formula  space group  case  functional  result  measured
LaInTe2  R-3m  -  DFT-HSE06  computed least direct gap 1.56 eV  -
F12PbSb2  P-3  -  DFT-r2SCAN  volume 16 Å³/atom  -
uranium neptunium selenide UNpSe5  P42mc  -  PBEsol, harmonic  lowest optical phonon at Γ (negative if imaginary) by PBEsol 38 cm⁻¹; highest phonon at Γ without the LO shift by PBEsol 226 cm⁻¹; lowest phonon among the waves that double the cell (negative if imaginary) by PBEsol 24 cm⁻¹; most imaginary phonon (negative, or 0 if there is none) by PBEsol 0 cm⁻¹; top of the phonon spectrum by PBEsol 226 cm⁻¹; mean phonon frequency by PBEsol 128 cm⁻¹  -
lithium copper sulfide LiCu2S2  P3m1  -  DFT-r2SCAN  computed band gap 0.0 eV  -
Hf(SeO3)2  Pnnm  -  DFT-HSE06  computed least direct gap 5.77 eV  -
RaSrHf2O6  Imm2  start: r²SCAN  GW (G0W0@r2SCAN)  computed band gap 6.0 eV  -
HMn2O4  Pm  -  r2SCAN+U  largest atomic moment 3.26 μB; magnetisation 0.00 T; lead of parallel spins over the best other order -18.8 meV per magnetic atom  -
potassium strontium ruthenium oxide KSrRuO4  P4/nmm  -  DFT-r2SCAN  net moment 0.0 μB/atom  -
lithium strontium arsenide LiSrAs  P63/mmc  -  DFT-PBE  volume 24 Å³/atom  LiSrAs (Pnma): volume 23.13 Å³/atom (295 K, diffraction)
radium strontium thorium oxide RaSrTh2O6  Pmn21  -  DFT-r2SCAN  energy of formation -3.6 eV/atom  -
intermetallic Y2Cu2Tl  Cmmm  -  DFT-r2SCAN  volume 22 Å³/atom  -
Ag2As2S7Sr9  R-3m  -  DFT-PBE  energy of formation -1.7 eV/atom  -